Zr-Co-Ni compound Zr2CoNi6 [No. 12], neutral Ni vacancy defect (Vac_Ni), Ni-rich limit / DFT-r2SCAN / E_f: 1.65 eV
copper manganese oxide (CuMnO2) [No. 12] / r2SCANh / calculated band gap: 1.69 eV
lead scandium selenide (PbSc2Se4) [No. 62] / r2SCAN+rVV10 / crystal density: 5.96 g/cm^3 / formation energy ΔE_cp relative to the most competing phases: 5 meV per atom / cohesive energy E_c: 4.77 eV per atom; vs experiment: PbSc2Se4 (orthorhombic): density 5.9808 g/cm³ (calculated from X-ray cell)
La2SiO4Se [No. 57] / DFT-r2SCAN / crystal density: 5.74 g/cm^3 / formation energy ΔE_cp relative to the most competing phases: -28 meV per atom / cohesive energy E_c: 6.64 eV per atom; vs experiment: density 5.813 g/cm³ (orthorhombic, single crystal, 111 K, calculated from X-ray cell)
W2Mn3Si [P63/mmc], (20-23) surface / DFT-r2SCAN / surface energy: 2.92 J/m^2
Ca-Rh-Zn compound Ca4RhZn [No. 15] / DFT-r2SCAN / ΔE_f: -0.27 eV per atom
chalcopyrite LiInS2 [I-42d] / DFT-HSE06 / calculated min. direct gap: 3.31 eV; vs experiment: LiInS2 (Pna21): band gap 3.56 eV (295 K, optical transmittance)
hafnium gallium nitride (Hf4GaN2) [No. 63], single chlorine impurity atom / DFT-r2SCAN / solution energy of Cl on the N site: 0.39 eV / ΔH_sol(Cl on N site) at saturation: 2.97 eV / relaxation volume of Cl on the N site: 11.5 Å^3